{"formula": "MgLa₂ZrO₆", "sg": "R-3", "case": "+1.5% (0001) biaxial strain", "xc": "r²SCAN+rVV10", "volume [Å³/atom]": 13.3}
{"formula": "Sr₂LuNbO₆", "sg": "C2/m", "xc": "r2SCAN", "volume [Å³/atom]": 13.9}
{"formula": "Ta₄Co₃Ir₃Al₆", "sg": "C2", "xc": "r2SCAN", "volume [Å³/atom]": 14.6}
{"formula": "MgCd₂Hg₂Se₅", "sg": "I-4m2", "xc": "HSE06", "volume [Å³/atom]": 28.6}
{"formula": "TaNbW2", "sg": "Pmmm", "xc": "SevenNet-0 (machine-learned potential)", "volume [Å³/atom]": 17.1}
{"formula": "Sr₂Ca₄SeTe₅", "sg": "C2/m", "case": "+1% uniaxial strain parallel to [010]", "xc": "HSE06", "volume [Å³/atom]": 33.2}
{"formula": "C₁₀H₈Br₂Fe", "sg": "P2₁", "case": "3 GPa", "xc": "r²SCAN+D3(BJ)", "volume [Å³/atom]": 9.8, "experimental value": "C10H8Br2Fe (P21) at ambient pressure: volume 11.53 Å³/atom (100 K, diffraction)"}
{"formula": "Ag2Al", "sg": "Pmmn", "case": "-0.5% biaxial strain in the (001) plane", "xc": "r2SCAN", "volume [Å³/atom]": 16.6}
{"formula": "CsSiN", "sg": "P4/nmm", "xc": "r2SCAN", "volume [Å³/atom]": 33.3}
{"formula": "HfTiCu", "sg": "P4/nmm", "case": "-0.75% (110) biaxial strain", "xc": "PBEsol", "volume [Å³/atom]": 16.3}
{"formula": "In5GaN4Sb2", "sg": "Pmm2", "xc": "PBEsol", "volume [Å³/atom]": 19.6}
{"formula": "RbGdSeS", "sg": "P2/m", "xc": "SevenNet-l3i5+D3(BJ) (machine-learned potential)", "volume [Å³/atom]": 28.9}
{"formula": "1T-TiSe₂", "case": "+1.5% uniaxial strain parallel to [1-100]", "xc": "r²SCAN+D3(BJ)", "volume [Å³/atom]": 21.9, "experimental value": "unstrained TiSe2 (P-3m1): volume 21.60 Å³/atom (diffraction)"}
{"formula": "Pb₃Zn₃S₄Te₂", "sg": "P3m1", "xc": "PET-OMat-S (machine-learned potential)", "volume [Å³/atom]": 29.6}
{"formula": "SC16 GaAs", "case": "+2% uniaxial strain parallel to [110]", "xc": "GFN1-xTB (tight binding)", "volume [Å³/atom]": 22.3, "experimental value": "unstrained GaAs (F-43m): volume 22.59 Å³/atom (diffraction)"}
{"formula": "KBaAgHfS₄", "sg": "P-42c", "xc": "PBEsol", "volume [Å³/atom]": 26.5}
{"formula": "RbKNaP", "sg": "P63mc", "xc": "LDA", "volume [Å³/atom]": 29.5}
{"formula": "BaPbZn₂O₂S₂", "sg": "P3m1", "xc": "vdW-DF3-opt2", "volume [Å³/atom]": 20.3}
{"formula": "MnGa₂S₄", "sg": "P-3m1", "xc": "r²SCAN+rVV10", "remark": "not the ground state", "volume [Å³/atom]": 20.6, "experimental value": "MnGa2S4 (C2/c): volume 20.77 Å³/atom (diffraction)"}
{"formula": "Al₂SiSe", "sg": "I-42d", "case": "4 GPa", "xc": "SCAN", "volume [Å³/atom]": 22.1}
{"formula": "Sn₇Ge₇Si₂", "sg": "P3m1", "xc": "PET-MAD-S 1.6 (machine-learned potential)", "volume [Å³/atom]": 27.9}
{"formula": "Fe₂CoPt₂Ni₃", "sg": "Pmmm", "case": "4 GPa", "xc": "SevenNet-0 (machine-learned potential)", "volume [Å³/atom]": 12.1}
{"formula": "Cs2PbZn2S4", "sg": "C2/m", "xc": "r2SCAN", "volume [Å³/atom]": 27.9}
{"formula": "Nb3GaN", "sg": "Cmcm", "case": "+0.8% biaxial strain in the (001) plane", "xc": "PBEsol", "volume [Å³/atom]": 14.4}
{"formula": "SrNi₂GaAl", "sg": "I-4m2", "xc": "MACE-MPA-0 (machine-learned potential)", "volume [Å³/atom]": 18.2}
{"formula": "C4H6N4O3Te2", "sg": "P-1", "xc": "r²SCAN+D4", "volume [Å³/atom]": 12.3}
{"formula": "BaCa₃O₄", "sg": "Cmmm", "case": "1.5 GPa", "xc": "rigid-ion Morse (force field)", "volume [Å³/atom]": 15.0}
{"formula": "Cd2Al2S4Se", "sg": "P-3m1", "xc": "vdW-DF-cx", "volume [Å³/atom]": 21.9}
{"formula": "Zr3Ta5Si8", "sg": "Pm", "xc": "r2SCAN", "volume [Å³/atom]": 16.0}
{"formula": "ZnGeSi₂N₄", "sg": "I-4", "xc": "r2SCAN", "volume [Å³/atom]": 11.2}
{"formula": "Hf₄FeCu₃", "sg": "Pmmm", "case": "+0.8% (001) biaxial strain", "xc": "PET-OMat-S (machine-learned potential)", "volume [Å³/atom]": 16.7}
{"formula": "Mg₂HgC₃N₆", "sg": "C2/m", "xc": "HSE06", "volume [Å³/atom]": 11.9}